First-principles data

* HfTi₂B₄ (space group Immm): MACE-MPA-0 (machine-learned potential) lowest q = 0 optical phonon frequency ν_opt (minus sign if imaginary) 174.2 cm-1
* Hf₄Ru₅Ga (space group P4/mmm): LDA D(E) averaged from about 0.2 eV below to about 0.2 eV above EF 0.231 states/eV per atom
* LaFeSi (space group P4/nmm), +1.5% isotropic strain within the (100) plane: HSE06 volume 20.9 Å3/atom
* Ca4Ir2Pt2AlGa (space group C2): MACE-MPA-0 (machine-learned potential) lowest q = 0 optical phonon frequency ν_opt (minus sign if imaginary) 59.09 cm-1
* InZnVF₆ (space group P312), alternating spin-up and spin-down (10-11) planes: PBEsol magnetic moment 0.00 μB per atom
* PbHfN₂ (space group P4/nmm), lattice fixed to that of BaHfN₂: vdW-DF-cx electron effective mass m* 0.26 m_0
* La₂AgPtGa₄Al₈ (space group I4/mmm): PET-OMat-S (machine-learned potential) B0 81 GPa
* Pb₆CdS₇ (space group I4/mmm): PET-OMat-S (machine-learned potential) B0 42 GPa
* orthorhombic Ti₃Sn, (001) in-plane biaxial strain of -4.5%, no out-of-plane cell relaxation: HSE06 D(E) averaged from about 0.2 eV below to about 0.2 eV above EF 0.555 states/eV per atom, E(ε) − E(0) 79.55 meV atom⁻¹, avg. in-plane stress (+ = tension) -17.98 GPa
* antiperovskite Ba3SnO (space group Pm-3m), +3% uniaxial strain along [001]: LAK volume 34.6 Å3/atom; vs experiment: unstrained Ba3SnO (Pm-3m): volume = 32.34 Å³/atom (diffraction)
* Sc₃PbO (space group Pm-3m): HSE06 heat of formation -1.39 eV atom⁻¹
* Ti₃MoAl₂ (space group P-3m1): LDA (remark: doubtful: the average over energy may be far from the value at the Fermi level itself, and can even change the other way) D(E) averaged from about 0.2 eV below to about 0.2 eV above EF 0.481 states/eV per atom